At the HSE06 level, cubic CoGe (+0.75% biaxial strain in the (111) plane) shows a calculated energy gap of 0.00 eV. As measured, unstrained CoGe (P213) has a band gap of 0 eV (metallic, no gap).

According to PBEsol, cubic SrO (Pm-3m, #221) (at 10 GPa) has a calculated energy gap of 2.66 eV. Experimentally, SrO (Fm-3m) at ambient pressure has a band gap of 5.7 eV.

At the HSE12s level, trigonal Ba3SrZn3H14 (P31m, #157) shows a calculated energy gap of 2.06 eV.

At the HSE06+D3 level, monoclinic C6H14N4O6 (P2_1/c, #14) shows a calculated energy gap of 4.75 eV.

At the HSE06 level, BiPb2TaO6 (I4/m) shows a calculated energy gap of 2.30 eV.

At the PBEsol level, tetragonal SrSnO3 (at 6 GPa) shows a calculated energy gap of 2.31 eV. Measurements on SrSnO3 (perovskite, Pnma) at ambient pressure find an optical gap of 4.06 eV.

At the HISS level, TaMo2B2 (P4/mbm) shows a calculated energy gap of 0.00 eV.

At the r²SCAN level, hexagonal WSeTe (P6_3mc, #186) shows a calculated energy gap of 0.93 eV.

According to HSE06, tetragonal V3Se (I-42m, #121) (+3% uniaxial strain along [001]) has a calculated energy gap of 0.00 eV.

At the HSE06 level, CaMnSb2 (P4/nmm) (+3% biaxial strain in the (001) plane, other dimensions held) (remark: doubtful: so small a gap may close between the k-points) shows a calculated energy gap of 0.02 eV.

According to r²SCAN, rhombohedral LiTiPb2O6 (R3, #146) (-1.5% uniaxial strain along [1-100]) has a calculated energy gap of 0.00 eV.

At the r²SCAN level, LiTlO (Pmmn) shows a calculated energy gap of 0.99 eV.